| Crystal | Symmetry | Case | Method | Remark | Result | lab value |
|---|---|---|---|---|---|---|
| AlBAs2 | P-4m2 | - | PBEsol+D3(BJ) | - | atomic volume 18 Å³ per atom | - |
| PbO2 | C2/m | at 12 GPa | HSE | - | electronic DOS in a window of about ±0.2 eV centered on the Fermi energy 0.102 states/eV per atom | - |
| LaAsO4 | I41/amd | - | r2SCAN+D4 | - | relative permittivity εr (electronic contribution, averaged over directions) 3.376; directionally averaged long-wavelength refractive index 1.837; birefringence n∥ − n⊥ relative to the optic axis 0.105 | - |
| Y2AlGaN4 | C2/m | - | DFT-LDA | - | theoretical Eg 1.0 eV | - |
| Li2AgSn | F-43m | - | GGA-PBEsol | - | electronic DOS in a window of about ±0.2 eV centered on the Fermi energy 0.261 states/eV per atom; average Fermi velocity 10.23 10⁵ m/s; modulus of rigidity (Hill average) 27.03 GPa; modulus of elasticity (Hill average) 69.58 GPa; elastic stiffness constant C11 68.25 GPa; elastic stiffness constant C12 47.61 GPa | - |
| scheelite CaWO4 | - | -1% axial strain in the [001] direction | HSE | - | atomic volume 13 Å³ per atom | unstrained CaWO4 (I41/a): volume = 13.03 Å³/atom (diffraction) |
| N | C2/c | -1% uniaxial strain along [001] | HSE06+D3(BJ) | - | theoretical Eg 9.5 eV | N2 (Pa-3): optical gap = 8.5 eV (film, 6 K, VUV absorption) |
| Nb3SeTe8 | C2/m | - | optB88-vdW | - | theoretical Eg 0.0 eV | - |
| Ti2ZnN MAX phase | - | +1.2% axial strain in the [1-100] direction | GGA-PBEsol | - | electronic DOS in a window of about ±0.2 eV centered on the Fermi energy 0.510 states/eV per atom; strain energy per atom 1.471 meV/atom; σ (uniaxial, tension positive) 3.273 GPa | - |
| NaZnSb | F-43m | - | BEEF-vdW | - | atomic volume 26 Å³ per atom | NaZnSb (P4/nmm): volume = 24.61 Å³/atom (diffraction) |
| Mo3WO12 | Cm | - | PET-MAD-S 1.6 (machine-learned potential) | - | atomic volume 14 Å³ per atom | - |
| LaAgCdSb2 | P3m1 | at 1 GPa | PET-OMat-S+D3(BJ) (machine-learned potential) | without LO-TO splitting | highest optical phonon frequency at Γ 150 cm-1 | - |
| Sn2GeSi9 | P3m1 | +2.4% uniaxial strain along [0001] | r2SCAN-L | - | atomic volume 23 Å³ per atom | - |
| BaPdO3 | R-3 | in the CaPdO3 lattice | DD-r2SCANH | - | theoretical Eg^dir 1.956 eV | - |
| Ba2RuSnO6 | P4/mmm | - | GGA-PBEsol | doubtful | net magnetization 0.0 μB/atom | - |
| Ga4NP2As | P-4m2 | - | PET-OMat-S (machine-learned potential) | - | ΔHf -0.3 eV atom⁻¹ | - |